First-principles data

crystal; space group; system; theory; remark; result; lab value
HfW2S2Se4; P3m1; -; r²SCAN+rVV10; without LO-TO splitting; highest optical phonon frequency at Γ 352 1/cm; -
Cd3Sn; P4/mmm; on the lattice of In3Sn; DFT (PBEsol); -; "Drude ħω_p (rms average over x, y and z) 8.822 eV; ω_p (basal plane) 8.829 eV; intraband plasma frequency ω_p (E ∥ c) 8.807 eV; direction-averaged ρλ 8.276 10⁻¹⁶ Ω m²; in-plane ρλ product 8.266 10⁻¹⁶ Ω m²; product of resistivity and electron mean free path along the c direction 8.297 10⁻¹⁶ Ω m²"; -
cubic antiperovskite Ca3SnO; -; +2.25% biaxial strain in the (110) plane; HSE06 hybrid DFT; -; calculated bandgap energy 0.36 eV; -
CdHg4SSe4; Imm2; -; HSE06 hybrid DFT; -; calculated bandgap energy 0.25 eV; -
LaIrSb; I41md; -; DFT (PBEsol); -; "C33 183.6 GPa; C44 37.11 GPa; Drude ħω_p (rms average over x, y and z) 2.676 eV; ω_p (basal plane) 2.954 eV; intraband plasma frequency ω_p (E ∥ c) 2.007 eV; direction-averaged ρλ 27.41 10⁻¹⁶ Ω m²"; -
NbNi2; Fmmm; -; DFT (PBEsol); doubtful: it relaxed to a cell whose proportions differ from the given one's by over 8%; near-Fermi-level density of states (DOS, window half-width ≈ 0.4 eV) 0.614 states/eV per atom; -
Cu6SnTeSe4S4; Imm2; -; DFT (PBEsol); without LO-TO splitting; highest optical phonon frequency at Γ 349 1/cm; -
Co3GaAl2; P4/mmm; -; HSEsol; -; wavenumber of the lowest-lying optical phonon at the Brillouin zone centre (negative if imaginary) 161.1 1/cm; -
BaVNiAs2; I-4m2; on the lattice of BaVNiP2; SevenNet-0 (machine-learned potential); without LO-TO splitting; highest optical phonon frequency at Γ 254 1/cm; -
ScMo5; C2/m; +1.5% biaxial strain in the (001) plane, other dimensions held; HSE06 hybrid DFT; -; "near-Fermi-level density of states (DOS, window half-width ≈ 0.2 eV) 0.561 states/eV per atom; elastic strain energy 11.44 meV/atom; mean in-plane normal stress in the tension-positive convention 7.316 GPa"; -
Mg3HgS4; P-43m; -0.75% uniaxial strain along [001]; r2SCAN meta-GGA; -; mean atomic volume 23.4 Å³/atom; -
BSCl; P21/m; -; DFT-LDA; -; wavenumber of the lowest-lying optical phonon at the Brillouin zone centre (negative if imaginary) 83.30 1/cm; -
SrPbS2O8; P-3m1; on the lattice of SrCaS2O8; HSE06 hybrid DFT; -; calculated lowest direct bandgap 5.856 eV; -
Cd3ZnTe3S; Pmm2; +1% uniaxial strain along [001]; HSE06 hybrid DFT; -; wavenumber of the lowest-lying optical phonon at the Brillouin zone centre (negative if imaginary) 34.21 1/cm; -
CaSnO3; R-3; -2% biaxial strain in the (0001) plane; DFT (PBEsol); -; "elastic strain energy 9.973 meV/atom; mean in-plane normal stress in the tension-positive convention -6.072 GPa"; -
Cs3K2AgSb2; R-3m; -; PET-OMAD-S (machine-learned potential); -; bulk modulus B 14 GPa; -
HgSn4SeTe4; I4mm; -; optB88-vdW; -; ΔE_f -0.27 eV per atom; -
AuGaSe2; P1; -; rev-vdW-DF2; -; mean atomic volume 25.0 Å³/atom; -
CMn2; P-3m1; -; r2SCAN meta-GGA; -; wavenumber of the lowest-lying optical phonon at the Brillouin zone centre (negative if imaginary) 198.5 1/cm; -
NaLiV2S4; P-3m1; -; r2SCAN meta-GGA; -; directionally averaged hole effective mass (harmonic mean) 1.065 mₑ; -
KAg3ZrSe4; P-43m; -0.8% uniaxial strain along [110]; DFT (PBEsol); -; mean atomic volume 28.9 Å³/atom; -
Sc2SnSi3O11; P1; -; r²SCAN+D3(BJ); -; ΔE_f -2.91 eV per atom; -
HgSbAs; R3m; -; PET-OMat-S (machine-learned potential); doubtful: it relaxed to a cell whose proportions differ from the given one's by over 8%; "C44 6.47 GPa; isotropic Poisson ratio (VRH) 0.244; longitudinal sound velocity v_l (polycrystalline) 1.937 km/s; transverse sound velocity v_t of the polycrystalline aggregate 1.126 km/s; Debye temperature from elastic wave velocities 118.7 K"; -
LiPbBr3; P21/m; -; r2SCAN meta-GGA; -; CBM effective mass 0.60 mₑ; -
Y3Ni2Au; P4/mmm; -; HISS; without LO-TO splitting; highest optical phonon frequency at Γ 186 1/cm; -
AuMg2GaO4; I-42m; -; HSE06 hybrid DFT; -; calculated lowest direct bandgap 1.866 eV; -
RbAgC2; P4/mmm; -; DFT (PBEsol); without LO-TO splitting; highest optical phonon frequency at Γ 1976 1/cm; highest zone-centre phonon 1961 cm⁻¹ (powder, Raman)
tetragonal zircon BiVO4; I41/amd; +1.6% biaxial strain in the (001) plane, other dimensions held; r2SCAN meta-GGA; -; calculated lowest direct bandgap 3.049 eV; -
Sr2CaCo3Si6; C2/m; -; r2SCAN meta-GGA; -; Debye temperature from elastic wave velocities 468.7 K; -
YSH; P63/mmc; -; HSE06 hybrid DFT; without LO-TO splitting; highest optical phonon frequency at Γ 1212 1/cm; -
Mg2CdHgS2Se2; Pmm2; +3% biaxial strain in the (010) plane, other dimensions held; DFT (PBEsol); without LO-TO splitting; highest optical phonon frequency at Γ 290 1/cm; -
NbCo4Al; F-43m; -; HSE06 hybrid DFT; -; calculated bandgap energy 0.00 eV; -